Within DFT (LDA), rutile stannic oxide (space group P42/mnm, tetragonal) (starting space group Imma) is found to have an arithmetic mean of the Voigt and Reuss shear moduli of 75.12 GPa, a VRH Young's modulus of 199.0 GPa, a single-crystal elastic constant C11 of 209.7 GPa, a single-crystal elastic constant C12 of 172.3 GPa, a single-crystal elastic constant C13 of 145.6 GPa and a single-crystal elastic constant C33 of 403.9 GPa. Experimentally, it has a shear modulus of 101.8 GPa (rutile), a Young's modulus of 263 GPa (298 K), a C11 of 261.7 GPa (single crystal), a C12 of 177.2 GPa (cassiterite (rutile structure), 298 K), a C13 of 155.5 GPa (single crystal) and a C33 of 449 GPa (single crystal, ultrasonic pulse superposition).
Ru4Ge3Si (space group R3, rhombohedral) was studied in DFT (r2SCAN), where its formation energy per atom equals -0.36 eV atom⁻¹.
YScTaNbO8 (space group P2, monoclinic) was studied in DFT (r2SCAN), where its mean atomic volume equals 12.2 Å³/atom.
Within DFT (PBE), Cd3SeTe2 (space group Imm2, orthorhombic) (remark: doubtful: it includes the strain energy of another functional's geometry) is found to have a formation energy per atom of -0.59 eV atom⁻¹.
Li2PbNAs (space group P4/mmm, tetragonal) (biaxially strained by +1% in the (001) plane, cell otherwise fixed) was studied in optB88-vdW (remark: without LO-TO splitting), where its maximum zone-center phonon frequency (no LO-TO splitting) equals 503 cm⁻¹.
La2TaNbO8 (space group C2, monoclinic) (-2.25% (100) biaxial strain) was studied in HSE06@PBE, where its computed minimum direct band gap equals 5.859 eV.
Within DFT (PBE), tantalum(V) oxide (space group Cm, monoclinic) ([001] axis strained uniaxially by +4.5%) is found to have an average electron effective mass of 2.39 m_e.
Co2NiZn (space group P4/mmm) was studied in DFT (PBE), where its DOS within ~0.2 eV of EF equals 1.243 states/eV per atom, its average electron speed at the Fermi level equals 2.402 10⁵ m/s, its near-EF spin polarization equals -71.98 % and its max. atomic spin moment ms equals 1.537 μB.
Within PET-OMat-S (machine-learned potential), Li4MgZnSiGeO8 (space group Pm, monoclinic) (under 4.5 GPa pressure) is found to have a mean atomic volume of 10.3 Å³/atom.
Within DFT (r2SCAN), TaZrSi2 (space group R-3m) (+1% biaxial strain in the (0001) plane) is found to have a N(EF) of 0.550 states/eV per atom, an E_strain of 1.767 meV atom⁻¹ and a mean in-plane stress (negative in compression) of 1.591 GPa.
Ge3Hf3N8 (space group R3, rhombohedral) was studied in PET-OMAD-S (machine-learned potential) (remark: without LO-TO splitting), where its maximum zone-center phonon frequency (no LO-TO splitting) equals 826 cm⁻¹.
Within DFT (PBEsol), TiNbN2 (space group P-6m2, hexagonal) is found to have a mean atomic volume of 10.1 Å³/atom.
Mn2Os2O9 (space group Fdd2, orthorhombic) was studied in PBE+U, where its computed Eg sampled on the k-grid (possibly larger than the full-zone gap, set to 0 when less than 0.1 eV) equals 0.19 eV.
RuCo2NiSi8 (space group Pmmm, orthorhombic) (-0.75% (001) biaxial strain) was studied in DFT (r2SCAN) (remark: doubtful), where its E_strain equals 1.295 meV atom⁻¹.
Within DFT (r2SCAN), Hf3SiSe8 (space group C2/m, monoclinic) is found to have a DOS within ~0.4 eV of EF of 0.161 states/eV per atom.
zinc tin nitride (space group P21/c, monoclinic) was studied in SevenNet-l3i5 (machine-learned potential), where its Debye characteristic temperature from elastic data equals 386.9 K.